Simulation summary

crystal & symmetry & functional & remark & result & measured \\
\hline
tetragonal CuAgTi$_{2}$ & P4mm, no. 99 & EAM (force field) & doubtful: it relaxed to a cell whose proportions differ from the given one's by over 8% & elastic constant C44 68.46 GPa & - \\
cubic CuNiSi & F$\bar{4}$3m, no. 216 & revPBE & - & elastic constant C44 7.00 GPa; Poisson's ratio (Hill average) 0.460; longitudinal speed of sound in a polycrystal 4.864 km/s; transverse speed of sound in a polycrystal 1.319 km/s; elastic Debye temperature 186.8 K & - \\
tetragonal Pt$_{2}$Co$_{5}$Fe$_{3}$ & P4/mmm, no. 123 & MACE-MPA-0 (machine-learned potential) & - & elastic constant C44 135.8 GPa & - \\
tetragonal ordered In$_{0.875}$Al$_{0.125}$N & P$\bar{4}$2m, no. 111 & PET-OMat-S (machine-learned potential) & - & elastic constant C44 84.95 GPa; Poisson's ratio (Hill average) 0.293; Vickers hardness (empirical estimate) 9.190 GPa & - \\
trigonal AlGaInAs$_{3}$ & P3m1, no. 156 & PBE & doubtful & elastic constant C44 28.84 GPa; Poisson's ratio (Hill average) 0.269; Vickers hardness (empirical estimate) 4.666 GPa; longitudinal speed of sound in a polycrystal 4.550 km/s; transverse speed of sound in a polycrystal 2.559 km/s; elastic Debye temperature 287.7 K & - \\
CdZnSn2O6 & R3 & MACE-MPA-0 (machine-learned potential) & - & elastic constant C44 17.75 GPa; Poisson's ratio (Hill average) 0.374; longitudinal speed of sound in a polycrystal 5.128 km/s; transverse speed of sound in a polycrystal 2.303 km/s; elastic Debye temperature 331.9 K & - \\
Bi3Ni3S8 & R-3m & PET-OMat-S (machine-learned potential) & - & elastic constant C44 21.91 GPa; highest zone-centre vibration of the computed cell 320.8 cm⁻¹ & - \\
brucite (H$_{2}$MgO$_{2}$) & - & PBE+D3(BJ) & - & elastic constant C44 28.67 GPa; Poisson's ratio (Hill average) 0.198 & C44 = 21.7 GPa (brucite, trigonal, single crystal, 300 K, Brillouin scattering) \\
rhombohedral BiSbSe$_{3}$ & R3m, no. 160 & PBEsol+D3 & - & elastic constant C44 43.53 GPa; Poisson's ratio (Hill average) 0.254 & - \\
hexagonal PdFe & P6$_{3}$/mmc, no. 194 & MEAM (force field) & - & elastic constant C44 28.09 GPa; Poisson's ratio (Hill average) 0.381; longitudinal speed of sound in a polycrystal 4.819 km/s; transverse speed of sound in a polycrystal 2.115 km/s; elastic Debye temperature 297.5 K & - \\
tetragonal GaAgO$_{2}$ & I$\bar{4}$2d, no. 122 & MACE-MPA-0 (machine-learned potential) & - & elastic constant C44 13.41 GPa; Poisson's ratio (Hill average) 0.431 & - \\
L10 PdNi & - & EAM (force field) & - & elastic constant C44 79.23 GPa; Poisson's ratio (Hill average) 0.356; longitudinal speed of sound in a polycrystal 4.601 km/s; transverse speed of sound in a polycrystal 2.176 km/s; elastic Debye temperature 309.0 K & - \\
TiMoN2 & P-6m2 & PET-OMAD-S (machine-learned potential) & - & elastic constant C44 179.4 GPa; Poisson's ratio (Hill average) 0.232; longitudinal speed of sound in a polycrystal 8.651 km/s; transverse speed of sound in a polycrystal 5.110 km/s; elastic Debye temperature 793.0 K & - \\
trigonal PbAs$_{2}$O$_{6}$ & P$\bar{3}$1m, no. 162 & PBEsol & - & elastic constant C44 46.01 GPa; highest zone-centre vibration of the computed cell 712.8 cm⁻¹; Poisson's ratio (Hill average) 0.296; longitudinal speed of sound in a polycrystal 5.567 km/s; transverse speed of sound in a polycrystal 2.994 km/s; elastic Debye temperature 425.7 K & - \\
rhombohedral Al$_{5}$Ti$_{2}$ & R$\bar{3}$m, no. 166 & MACE-MPA-0 (machine-learned potential) & - & elastic constant C44 32.25 GPa; Poisson's ratio (Hill average) 0.357 & - \\
rhombohedral TaNaO$_{3}$ & R$\bar{3}$, no. 148 & MACE-MPA-0+D3(BJ) (machine-learned potential) & - & elastic constant C44 31.25 GPa; Poisson's ratio (Hill average) 0.275; longitudinal speed of sound in a polycrystal 4.720 km/s; transverse speed of sound in a polycrystal 2.632 km/s; elastic Debye temperature 371.4 K & - \\
trigonal GaInSeTe & P3m1, no. 156 & LDA & doubtful & elastic constant C44 10.65 GPa; Poisson's ratio (Hill average) 0.263 & - \\
rhombohedral Al$_{2}$In$_{3}$As$_{2}$Sb$_{3}$ & R3m, no. 160 & PET-MAD-S 1.6 (machine-learned potential) & - & elastic constant C44 22.31 GPa; Poisson's ratio (Hill average) 0.289; Vickers hardness (empirical estimate) 3.736 GPa; longitudinal speed of sound in a polycrystal 4.058 km/s; transverse speed of sound in a polycrystal 2.209 km/s; elastic Debye temperature 236.3 K & - \\
rhombohedral BiSbSeTe$_{2}$ & R3m, no. 160 & SevenNet-l3i5+D3(BJ) (machine-learned potential) & - & elastic constant C44 22.78 GPa & - \\
rhombohedral ordered Cd$_{0.8}$Zn$_{0.2}$Te & R3m, no. 160 & bond-order (force field) & - & elastic constant C44 16.03 GPa; Poisson's ratio (Hill average) 0.313; longitudinal speed of sound in a polycrystal 3.275 km/s; transverse speed of sound in a polycrystal 1.710 km/s; elastic Debye temperature 178.2 K & - \\
trigonal ordered InP$_{0.5}$As$_{0.5}$ & P3m1, no. 156 & r2SCAN+rVV10 & - & elastic constant C44 25.07 GPa; Poisson's ratio (Hill average) 0.297; longitudinal speed of sound in a polycrystal 4.508 km/s; transverse speed of sound in a polycrystal 2.424 km/s; elastic Debye temperature 269.3 K & - \\
rhombohedral Ga$_{2}$AlInO$_{6}$ & R3, no. 146 & MACE-MPA-0 (machine-learned potential) & - & elastic constant C44 73.66 GPa; highest zone-centre vibration of the computed cell 650.2 cm⁻¹; energy of mixing from InGa3O6 and InAl3O6 in the R3 structure -3.591 meV/atom; Poisson's ratio (Hill average) 0.300; longitudinal speed of sound in a polycrystal 7.002 km/s; transverse speed of sound in a polycrystal 3.745 km/s & - \\
trigonal CuScTe$_{2}$ & P3m1, no. 156 & MACE-MPA-0 (machine-learned potential) & - & elastic constant C44 20.56 GPa; Poisson's ratio (Hill average) 0.328; longitudinal speed of sound in a polycrystal 3.885 km/s; transverse speed of sound in a polycrystal 1.965 km/s; elastic Debye temperature 220.6 K & - \\
Sn2GeSeTe2 & P3m1 & PET-MAD-S 1.6 (machine-learned potential) & - & elastic constant C44 26.13 GPa; Poisson's ratio (Hill average) 0.230; longitudinal speed of sound in a polycrystal 2.947 km/s; transverse speed of sound in a polycrystal 1.744 km/s; elastic Debye temperature 185.4 K & - \\